Computed values

PBEsol predicts that Al2NP [No. 156] has a lowest zone-center optical phonon frequency (negative if imaginary) of 144.5 cm-1.
PBE predicts that cubic double perovskite Ba2YNbO6 has a cell volume per atom of 15 Å3/atom. As measured, it has a volume of 14.99 Å³/atom (diffraction).
WC gives CuO [P4/nmm] (remark: doubtful: it includes the strain energy of another functional's geometry) a heat of formation of -0.4 eV atom⁻¹. Experimentally, CuO (C2/c) has a formation enthalpy of -37.1 kcal/mol (298 K).
EAM (force field) predicts that W2Ta3 [No. 69] (-3% uniaxial strain along [100]) has a cell volume per atom of 17 Å3/atom.
PBE predicts that Cs2HfPAs [No. 71] has a DOS within ~0.2 eV of E_F of 1.089 states/eV per atom.
PET-OMAD-S (machine-learned potential) gives Cd2Mg6S7Se [No. 8] a cell volume per atom of 24 Å3/atom.
MACE-MPA-0 (machine-learned potential) predicts that AgCu2Sn [No. 25] (remark: without LO-TO splitting) has a highest-frequency Γ mode without LO–TO splitting of 171 cm-1.
PBE predicts that Pb2FeTaO6 [No. 25] (+1% biaxial strain in the (010) plane) (remark: not the ground state) has a DOS within ~0.2 eV of E_F of 0.195 states/eV per atom, a spin polarisation near the Fermi level of -51.46 %, a largest local magnetic moment (spin contribution) of 3.714 μB, an energy relative to the unstrained structure of 0.957 meV atom⁻¹ and a mean biaxial stress (tension positive) of 1.653 GPa. In experiments on unstrained Pb2FeTaO6 (alloy, R3m), the ordered moment is 3.08 μB (for Fe, 10 K, neutron powder diffraction).
PBEsol gives Li2AgF6 [P-421m] a heat of formation of -1.7 eV atom⁻¹.
PET-OMat-S (machine-learned potential) gives Cs2BaTiS4 [No. 164] a bulk modulus K of 28 GPa.
GFN1-xTB (tight binding) predicts that ordered WS0.25Se1.75 [No. 156] has a directional harmonic mean hole mass ⟨1/m_h*⟩⁻¹ of 0.882 m0.
PBE predicts that Pb3C2Ge [No. 156] has a cell length a of 3.986 angstrom, a c-axis length of 10.31 angstrom, a mass per unit volume of 8.408 g cm⁻³, an average nearest-neighbor distance of 2.400 angstrom, a smallest first-neighbour distance of carbon of 2.295 angstrom and a maximum first-shell bond length around carbon of 2.412 angstrom.